Calculations on spinel CuCr2Se4 with DFT-PBE yield a magnetization M of 0.74 μB per atom. When CuCr2Se4 (Fd-3m) is measured, the saturation moment per atom is 0.706 μB (normal spinel). Calculations on hexagonal WMoSe4 (P-6m2) (+2.4% (0001) biaxial strain, out-of-plane dimension fixed) with PBE+D3(BJ) (remark: doubtful) yield a static dielectric constant of 14.1. With DFT-r2SCAN, we obtain for tetragonal CeVO4 (I4_1/amd) (+1.6% (100) biaxial strain) a max. atomic spin moment ms of 0.841 μB, a strain energy of 4.848 meV/atom and an average in-plane stress (σxx + σyy)/2 (tensile > 0) of 3.697 GPa. Calculations on Na2O (Fm-3m) with DFT-PBE yield a lattice constant a of 5.594 Å, a ρ of 2.352 g/cm^3, an average nearest-neighbour interatomic distance of 2.422 Å, a minimum distance from Na to its nearest neighbors of 2.422 Å and a distance from sodium to the furthest atom in its first coordination sphere of 2.422 Å. As measured, it has a = 5.55 Å (fluorite, X-ray diffraction) and a density of 2.395 g/cm³. With CHGNet 0.3.0 (machine-learned potential), we obtain for CuMnO2 (P4/mmm) a mean atomic volume of 10.5 Å³/atom. When CuMnO2 (C2/m) is measured, the volume is 11.38 Å³/atom (diffraction). Calculations on ZnSiO3 (R32) with SevenNet-0 (machine-learned potential) yield a lowest q = 0 optical phonon frequency ν_opt (minus sign if imaginary) of 73.16 cm-1. Calculations on orthorhombic Mg3Cd2O5 (Immm) (+3% (001) biaxial strain) with DFT-PBE yield a calculated bandgap of 1.38 eV. With DFT (LDA), we obtain for lonsdaleite (C) (P6_3/mmc) a lowest q = 0 optical phonon frequency ν_opt (minus sign if imaginary) of 537.6 cm-1.